Crystal & Space group & System & Method & Remark & Result & measured \\
\hline
rock-salt YSe & Fm-3m & at 3 GPa & PW91 & - & cell volume per atom 23.1 Å^3/atom & YSe (Fm-3m) at ambient pressure: volume 23.76 Å³/atom (diffraction) \\
rhombohedral SnNiTe2 & R-3m & - & r2SCAN & - & calculated band gap 0.00 eV & - \\
cubic PbSe (lead selenide) & Fm-3m & at 4 GPa & WC & - & cell volume per atom 27.0 Å^3/atom & PbSe (Fm-3m) at ambient pressure: volume 28.71 Å³/atom (diffraction) \\
hexagonal PbLa3As3S & P-6m2 & - & MACE-MPA-0 (machine-learned potential) & - & ΔEf -1.10 eV atom⁻¹ & - \\
CuPt-ordered InGaSb2 & R3m & -2.4% uniaxial strain along [0001] & PBE & - & cell volume per atom 32.8 Å^3/atom & - \\
GeSi2O6 & C2 & - & mBJ & doubtful & harmonic mean of the directional hole effective masses 4.088 m0 & - \\
trigonal NiSb2O6 (nickel antimonate) & P-31m & on the lattice of NiAs2O6 & WC & - & magnetic moment per atom 0.22 μB per atom & - \\
monoclinic GaSc2BN4 & Pm & - & PBE & - & mean bond length between the Sc site and its 4 nearest neighbours 2.056 Å & - \\
rhombohedral YAgOSe & R3m & - & PBEsol & - & lattice constant a 3.802 Å; c 17.36 Å; mass per unit volume 6.687 g/cc; nearest-neighbor distance averaged over all atoms 2.440 Å; min. Y–1NN distance 2.273 Å; maximum distance from Y to its first-shell neighbors 2.273 Å & - \\
orthorhombic WMo2Si6 & C222 & -1.6% uniaxial strain along [010] & PBEsol & - & maximum distance from Mo to its first-shell neighbors 2.662 Å; mean transverse normal strain 0.307 % & - \\
orthorhombic HfNbTiO6 & Imm2 & - & MACE-MPA-0 (machine-learned potential) & - & ΔEf -3.02 eV atom⁻¹ & - \\
hexagonal K3Cl2I & P-6m2 & at 6 GPa & HSEsol & - & calculated lowest direct bandgap 4.467 eV & - \\
BiSb3S6 & - & two-dimensional structure & PBE & doubtful & electron affinity (EA) 5.13 eV & - \\
Sc2Se2Te & - & two-dimensional structure, +0.75% biaxial strain in its plane & HSE03 & doubtful & electron affinity (EA) 4.67 eV & - \\
Zn4S3Se & P3m1 & +2% uniaxial strain along [0001] & LDA & - & effective mass of electrons 0.15 m0 & - \\
monoclinic ScAl2BN4 & Pm & - & PBE & - & calculated lowest direct bandgap 3.255 eV & - \\
LuBiO3 & I4/mcm & - & PBE & - & mass per unit volume 8.894 g/cc; nearest-neighbor distance averaged over all atoms 2.290 Å; lattice constant a 6.164 Å; c 8.489 Å; mean bond length between the Bi site and its 6 nearest neighbours 2.289 Å & - \\
Sc5Al2N7 & R-3m & +1.5% uniaxial strain along [11-20] & PET-OMAD-S+D3(BJ) (machine-learned potential) & - & strain-induced change in total energy 2.706 meV/atom; applied uniaxial stress (σ > 0 for tension) 5.753 GPa & - \\
zinc-blende aluminum antimonide & - & - & LAK & - & shear modulus (VRH average) 33.82 GPa; E_Hill 83.50 GPa; c11 84.63 GPa; c12 36.26 GPa; c44 42.35 GPa & shear modulus 31.9 GPa, Young's modulus 79.4 GPa (zincblende, isotropic polycrystal average), C11 89.39 GPa (sphalerite, 300 K, ultrasonic wave propagation), C12 43.4 GPa (cubic), C44 41.5 GPa (300 K) \\
rhombohedral PbTiS3 & R3m & - & LDA & - & cell volume per atom 20.3 Å^3/atom & - \\
trigonal Ba2HfTiSe6 & P-3m1 & +1% uniaxial strain along [0001] & PBEsol & - & mean transverse normal strain -0.146 % & - \\
orthorhombic HgZn2Se3 & Immm & - & PBEsol & - & near-Fermi-level density of states (DOS, window half-width ≈ 0.2 eV) 0.372 states/eV per atom & - \\
PbAs2S4 & Pnma & -2.25% uniaxial strain along [001], other dimensions held & PBE & - & nearest-neighbor distance averaged over all atoms 2.428 Å; min. As–1NN distance 2.278 Å; maximum distance from As to its first-shell neighbors 2.736 Å & - \\
tetragonal Li3SbO4 (lithium orthoantimonate) & I4/mmm & - & PBEsol & - & lattice constant a 4.138 Å; c 8.573 Å; mass per unit volume 4.674 g/cc; nearest-neighbor distance averaged over all atoms 2.013 Å; min. Sb–1NN distance 1.912 Å; maximum distance from Sb to its first-shell neighbors 2.069 Å & - \\